Computed values

With LDA, we obtain for 1T-IrTe2 a density of states within about 0.4 eV of the Fermi energy of 0.536 states/eV per atom.
With PBEsol, we obtain for a HfSiC2(11-20) slab (R3m) (9.8 Å thick film) a surface energy per unit area of 1.55 J m-2.
Calculations on MnFeNi2Pt4 (I4/mmm) with r2SCAN yield a net magnetization of 1.32 μB per atom.
With r²SCAN+D3(BJ)-ATM, we obtain for a freestanding sheet of WSTe (Cm) (1-layer-thick film) (remark: doubtful) an ionisation energy of 5.38 eV.
Calculations on the (001) surface of diamond-cubic Ge (Fd-3m) (4.3 Å film, hydrogen-capped) with PBE0@PBE yield a conduction band minimum below the vacuum level of 2.38 eV.
With AM05, we obtain for a hcp Ag(0001) slab (9.6 Å thick film) (remark: doubtful: it includes the strain energy of another functional's geometry) a surface energy per unit area of 0.88 J m-2. When Ag (Fm-3m) is measured, the mean surface energy is 1.14 J/m² (crystal-vapour).
With PBEsol, we obtain for a (110)-cut slab of FeRh (ca. 8 Å thick, outermost iron exchanged for magnesium) an avg. NN distance rNN of 2.505 Å, a vertical distance between the top and bottom atoms of 6.955 Å and a nearest-neighbor distance between a substituted site and the rest of the film of 2.621 Å.
With r²SCAN+D3(BJ), we obtain for a neutral N monovacancy (site 4 of 4) in Ge2SiN4 (Cc) (28-atom supercell, referenced to the pure elements) (remark: doubtful: it includes the strain energy of another functional's geometry) a ΔEf of 2.92 eV.
Calculations on β-Ge3N4 with SevenNet-0 (machine-learned potential) yield a volume per atom of 12.7 Å³ per atom.
Calculations on a P-on-Si substitution (next to 4 Sn) in ordered Sn0.5Ge0.25Si0.25 (P3m1) (1 out of 8) with LDA yield a substitutional energy of 0.21 eV.
With LDA, we obtain for a HfZr2CN2(010) slab (Imm2) (4.6 Å thick film) a density of states within about 0.2 eV of the Fermi energy of 0.412 states/eV per atom.
Calculations on a ScAg2(110) slab (I4/mmm) (12.6 Å thick film) with PBE yield an E_vac − EF of 4.04 eV.
Calculations on a freestanding sheet of ordered Bi2S1.5Te1.5 (C2/m) (2-layer slab) with r²SCAN+D4 yield a computed energy gap of 0.30 eV. In the lab, bulk Bi2S1.5Te1.5 (alloy, R-3m) shows a band gap of 0.2 eV (ARPES at 10-80 K).
With PBE, we obtain for a PdAuSn2(10-10) slab (P-3m1) (7.3 Å thick film) a density of states within about 0.2 eV of the Fermi energy of 0.468 states/eV per atom.
With r2SCAN, we obtain for YGaAlN3 (Cm) a computed max. energy gap near EF of 2.739 eV and a computed E_LUMO − E_HOMO of 2.739 eV.
Calculations on a neutral P-on-Ga antisite (site 2 of 4) in Ga4Al2N3P3 (P3m1) (36-atom cell) with PBE yield a total magnetic moment per cell of 0.091 μ_B and a largest atomic spin magnetic moment of 0.017 μ_B.
Calculations on Hf3Ta2WN6 (P-6) with SevenNet-0 (machine-learned potential) yield a C44 of 64.98 GPa, a Γ-point frequency of the computational cell's topmost phonon branch of 602.1 cm-1, a ΔH_mix relative to HfWN2 (P3) and HfTaN2 (P3) of 19.08 meV per atom, a Hill-averaged Poisson ratio of 0.387, a longitudinal sound velocity vl (polycrystalline) of 4.971 km s⁻¹ and a speed of sound (shear waves, polycrystal) of 2.133 km s⁻¹.
Calculations on LuNi2B2C (I4/mmm) with PW91 yield a density of states within about 0.2 eV of the Fermi energy of 0.487 states/eV per atom.
Calculations on LaRu2P2 (I4/mmm) with r2SCAN yield a density of states within about 0.2 eV of the Fermi energy of 0.499 states/eV per atom.
With LDA, we obtain for Cu2InGaO4 (P-3m1) (remark: doubtful) a harmonic average of the effective mass of holes over crystal directions of 2.393 m_e.
Calculations on a vacancy-ordered double perovskite Rb2PdCl6(111) slab (17.1 Å thick film) with SCAN (remark: doubtful: it includes the strain energy of another functional's geometry) yield a surface energy per unit area of 0.11 J m-2.
Calculations on an ordered AlAs0.5Sb0.5(11-20) slab (R3m) (10.4 Å thick film) with revTPSS yield a conduction band minimum below the vacuum level of 4.56 eV.
Calculations on a neutral Ni vacancy in ilmenite-type MnNiO3 (R-3) (40-atom cell) with PBEsol yield a mean radial displacement of the defect's first coordination shell (positive outward) of 0.069 Å and a max. displacement of host atoms of 0.117 Å.
Calculations on SiTe2 (I-42d) with r2SCAN yield a computed minimum direct band gap of 1.568 eV.
Calculations on NaSn2As2 (R-3m) with PBEsol yield a density of states within about 0.2 eV of the Fermi energy of 0.326 states/eV per atom.
Calculations on a neutral Si monovacancy (next to 6 Ni and 2 Si) in ordered NiGe0.25Si0.75 (Pm) (32-site supercell) with PBEsol yield a density of states within about 0.4 eV of the Fermi energy of 0.328 states/eV per atom.
With PBEsol, we obtain for Pd substituting for Cu in Cu2Ga2S3Se (C2) (12.5% Pd) a computed max. energy gap near EF of 0.382 eV and a computed E_LUMO − E_HOMO of 0.000 eV. When undoped CuGaS1.5Se0.5 (alloy, I-42d) is measured, the band gap is 2.29 eV (experimental value quoted from Samanta).
Calculations on an In2GaSb3(100) slab (I-4m2) (9.2 Å thick film) with PBE yield a surface energy per unit area of 0.38 J m-2.
With PBEsol, we obtain for a Te-on-I substitution in cubic double perovskite Ba2AgO6I (1 out of 4) a substitutional energy of -1.76 eV.
With PBEsol, we obtain for the (110) surface of HfTi2N3 (I4/mmm) (8.7 Å film) a surface energy per unit area of 1.57 J m-2.
Calculations on a neutral Rh monovacancy in LiRh (P-6m2) (36-site supercell) with PBE (remark: doubtful) yield a density of states within about 0.4 eV of the Fermi energy of 0.678 states/eV per atom.
Calculations on ordered Sc0.5In0.5N (P3m1) with PBE yield a C33 of 163.1 GPa, a C44 of 47.39 GPa, a Hill-averaged Poisson ratio of 0.335, a longitudinal sound velocity vl (polycrystalline) of 6.162 km s⁻¹, a speed of sound (shear waves, polycrystal) of 3.071 km s⁻¹ and a ΘD (elastic) of 413.7 K.